With DFT-HSE06, we obtain for ZnK2Cl2F2 [I4/mmm] a calculated least direct gap of 6.17 eV.

With DFT-r2SCAN, we obtain for UCa3N4 [I4/mmm] a calculated least direct gap of 1.67 eV.

Calculations on MgBi2O5 [Pbca] with DFT-HSE06 yield a calculated least direct gap of 1.82 eV, a calculated band gap with spin-orbit coupling of 1.81 eV, a density of 7.82 g/cm³ and an energy above competing phases of 44 meV/atom.

With DFT-HSE06, we obtain for CdAsP [I2_12_12_1] a calculated least direct gap of 1.76 eV.

With DFT-HSE06, we obtain for LaMoN3 [C2/c] a calculated least direct gap of 3.11 eV and a calculated band gap with spin-orbit coupling of 3.09 eV.

With DFT-HSE06, we obtain for Cu2CdSiS4 [Pmn21] a calculated least direct gap of 2.38 eV. When Cu2CdSiS4 (Pmn21) is measured, the band gap is 2.45 eV (orthorhombic).

Calculations on double perovskite Ba2NaIO6 with DFT-HSE06 yield a calculated least direct gap of 4.52 eV.

Calculations on GaZnCuS3 [I-42d] with DFT-HSE06 yield a calculated least direct gap of 2.31 eV, a calculated band gap with spin-orbit coupling of 2.31 eV, a density of 4.23 g/cm³ and an energy above competing phases of 4 meV/atom.

Calculations on In3BiS6 [P2_1/m] with DFT-HSE06 yield a calculated least direct gap of 2.41 eV and a calculated band gap with spin-orbit coupling of 1.96 eV.

With DFT-HSE06, we obtain for ScAsO4 [P2/c] (no spin) a calculated least direct gap of 5.19 eV and a density of 4.97 g/cm³.

With DFT-HSE06, we obtain for GeSiO4 [I-4] a calculated least direct gap of 6.83 eV, a density of 2.90 g/cm³ and an energy above competing phases of 15 meV/atom.

Calculations on VCsOF3 [Pbam] with DFT-HSE06 yield a calculated least direct gap of 4.33 eV and a calculated band gap with spin-orbit coupling of 4.32 eV.

Calculations on Rb2SiTe5 [I4/mcm] with DFT-HSE06 yield a calculated least direct gap of 1.20 eV and a calculated band gap with spin-orbit coupling of 1.01 eV.

With DFT-HSE06, we obtain for InBa2O3Br [P4/nmm] a calculated least direct gap of 3.81 eV.

Calculations on alpha-Hf2O(PO4)2 [C2/m] with DFT-HSE06 yield a calculated least direct gap of 6.97 eV.

Calculations on zinc-blende GaSb [F-43m] with DFT-HSE06 yield a calculated least direct gap of 0.88 eV and a calculated band gap with spin-orbit coupling of 0.64 eV. Measurements on it find a band gap of 0.75 eV (zincblende, 300 K, direct) and a band gap of 0.7 eV (cubic, 300 K).

Calculations on BiNaSe2 [R-3m] with r2SCANh yield a calculated least direct gap of 2.04 eV, a calculated band gap with spin-orbit coupling of 1.27 eV, a density of 6.05 g/cm³ and an energy above competing phases of -71 meV/atom. In experiments on BiNaSe2 (NaCl type, disordered cations, Fm-3m), the density is 6.4 g/cm³ (powder, pycnometer).

Calculations on γ-Sr2GeSe4 with DFT-HSE06 yield a calculated least direct gap of 2.70 eV and a calculated band gap with spin-orbit coupling of 2.58 eV. In experiments on Sr2GeSe4 (Ama2), the band gap is 2.0 eV (optical).

With DFT-HSE06, we obtain for Cu3Tm3Sb4 [I-43d] (remark: 4f levels left out) a calculated least direct gap of 0.74 eV and a calculated band gap with spin-orbit coupling of 0.58 eV.

Calculations on BaSr2P2O8 [R-3m] with DFT-HSE06 yield a calculated least direct gap of 7.54 eV and a calculated band gap with spin-orbit coupling of 7.36 eV.

With DFT-HSE06, we obtain for Al2GeTe [I-42d] a calculated least direct gap of 1.61 eV and a calculated band gap with spin-orbit coupling of 1.45 eV.

Calculations on NpH3CPO5 [P-1] with DFT-HSE06 yield a calculated least direct gap of 3.68 eV.

Calculations on GaCdBO4 [I-4] with DFT-HSE06 yield a calculated least direct gap of 4.62 eV, a density of 5.19 g/cm³ and an energy above competing phases of -6 meV/atom.

Calculations on LiGe2N3 [Cmc21] with DFT-HSE06 yield a calculated least direct gap of 4.38 eV. Measurements on it find a band gap of 4.16 eV.

Calculations on Ca3BN3 [P4/mmm] with DFT-HSE06 yield a calculated least direct gap of 1.32 eV.

Calculations on Ga2CaSe4 [Fddd] with DFT-HSE06 yield a calculated least direct gap of 3.06 eV, a calculated band gap with spin-orbit coupling of 2.94 eV, a density of 4.59 g/cm³ and an energy above competing phases of -9 meV/atom. Measurements on it find a density of 4.68 g/cm³ (BaIn2Se4 type, directly measured density).

With DFT-HSE06, we obtain for ferroelectric TaLiO3 [R3c] a calculated least direct gap of 5.44 eV, a density of 7.46 g/cm³ and an energy above competing phases of -38 meV/atom. When TaLiO3 (R3c) is measured, the smallest direct gap is 4.9 eV (298 K) and the density is 7.5 g/cm³ (single crystal).

With DFT-HSE06, we obtain for ZnMgSe2 [R3m] a calculated least direct gap of 2.68 eV, a density of 4.15 g/cm³ and an energy above competing phases of 18 meV/atom.

With DFT-HSE06, we obtain for Mg4GeSi [R-3m] a calculated least direct gap of 1.32 eV and a calculated band gap with spin-orbit coupling of 0.48 eV.

With DFT-HSE06, we obtain for NbTiSbO6 [P2_1/c] a calculated least direct gap of 3.42 eV and a calculated band gap with spin-orbit coupling of 3.42 eV.

With DFT-HSE06, we obtain for LiSbSe2 [C2/c] a calculated least direct gap of 0.17 eV.

Calculations on GeSi7 [P-43m] with DFT-HSE06 yield a calculated least direct gap of 0.96 eV and a calculated band gap with spin-orbit coupling of 0.93 eV.